Simulation summary

crystal	symmetry	system	functional	remark	result	measured
trigonal Pd9FeMn2	P-3m1	-	r²SCAN	-	E_f -0.31 eV atom⁻¹	-
Ti2Tl3	Fdd2	-	r²SCAN	-	atomic volume 21.5 Å³ per atom	-
monoclinic Ni3Co3Ge2Si4	Pm	16 GPa	r²SCAN	-	atomic volume 10.8 Å³ per atom	-
monoclinic Pb3Cr3STe5	Cm	-	r²SCAN	-	volumetric mass density 7.160 g/cc; average nearest-neighbour interatomic distance 2.843 angstrom; cell length a 21.78 angstrom; b-axis lattice constant 4.229 angstrom; unit-cell edge length c 7.783 angstrom; conventional unit-cell parameter β 110.5 degrees	-
Mg2Co2Sn	P4/mbm	-	r²SCAN	doubtful	elastic stiffness c44 44.30 GPa; polycrystalline Poisson's ratio ν (Hill average) 0.338; isotropic aggregate VP 4.517 km/s; transverse acoustic velocity vT in polycrystalline form 2.236 km/s; θD from elastic constants 290.8 K	-
tetragonal Pt6FeCr	P4/mmm	(110)-plane biaxial strain: +1.6%	r²SCAN	-	(110) out-of-plane strain -1.929 %	-
monoclinic Ag3Au2Sc2	C2/m	-	PET-MAD-S 1.6 (machine-learned potential)	-	lowest optical phonon frequency at Γ (imaginary shown as negative) 66.58 1/cm	-
tetragonal MnZrGe	I4/mmm	+0.75% uniaxial strain parallel to [001]	BEEF-vdW	-	atomic volume 16.6 Å³ per atom	-
tetragonal CoCeAs2	P4/nmm	using the CePdAs2 cell parameters	r²SCAN	-	net spin moment 0.38 μ_B/atom	-
trigonal In2Ga2As3Sb	P3m1	-	LDA	-	atomic volume 26.6 Å³ per atom	-
scheelite-type VLuO4	-	under biaxial strain of +1.6% in the (001) plane, other dimensions fixed	PBEsol	doubtful	mh* (harmonic average over directions) 2.126 m_e	-
tetragonal AlNi3	I4/mmm	-	rSCAN	doubtful: it includes the strain energy of another functional's geometry	ΔE relative to Pm-3m 51.82 meV/atom	-
monoclinic Co3WMo	Cc	-	EAM (force field)	-	bulk modulus B 260 GPa	-
tetragonal Ga2Al	I4/mmm	-	PET-OMat-S (machine-learned potential)	doubtful: the cell is unstable against strain in DFT	elastic stiffness c11 64.60 GPa; elastic stiffness c12 45.74 GPa; elastic stiffness c13 42.84 GPa; elastic stiffness c33 46.30 GPa; elastic stiffness c44 -26.55 GPa	-
CsK3S2	Ibam	-	r²SCAN	-	atomic volume 36.7 Å³ per atom	-
tetragonal Mo5VTiTa	I4mm	-	r²SCAN+SOC	-	DOS within ~0.2 eV of EF 0.685 states/eV per atom	-
tetragonal TaCuF6	P4_2/mcm	-	r²SCAN	-	volumetric mass density 5.908 g/cc; average nearest-neighbour interatomic distance 1.944 angstrom; cell length a 4.742 angstrom; unit-cell edge length c 8.961 angstrom; average nearest-neighbor distance at the 4-coordinate Cu site 2.168 angstrom	-
rhombohedral MoTi3Si4C8	R3m	3 GPa	r²SCAN	-	DOS within ~0.4 eV of EF 0.216 states/eV per atom	-
orthorhombic ReRb3O4	Imm2	+1.2% uniaxial strain parallel to [001]	r²SCAN	-	median optical transition energy E_med 7.231 eV; energy relative to the unstrained structure 0.178 meV/atom; σ_uniaxial (tensile > 0) 0.347 GPa	-
orthorhombic HgZnCdMgTe4	Pmm2	-2% uniaxial strain parallel to [010]	mBJ	-	me* 0.16 m_e	-
pyrochlore In2Ge2O7	-	(111)-plane biaxial strain: +1.5%	PET-OMAD-S (machine-learned potential)	-	atomic volume 10.7 Å³ per atom	unstrained In2Ge2O7 (C2/m): volume = 12.73 Å³/atom (300 K, diffraction)
triclinic C5H9NSe3S	P1	-	rVV10	-	E_f 0.02 eV atom⁻¹	-
cubic CdReSr2O6	Fm-3m	-	SevenNet-l3i5 (machine-learned potential)	without LO-TO splitting	ω_max(Γ) 807 1/cm	-
rhombohedral Al2Co2Ti	R3m	-	PET-OMat-S (machine-learned potential)	-	atomic volume 13.4 Å³ per atom	-